Simulation summary

| formula | symmetry | functional | volume [Å³ per atom] | experiment |
|---|---|---|---|---|
| copper monoxide | Pbcm, No. 57 | r2SCAN+U | 10 | CuO (C2/c): volume 9.85 Å³/atom (diffraction) |
| CdBeO2 | Pbca, No. 61 | r²SCAN | 10 | - |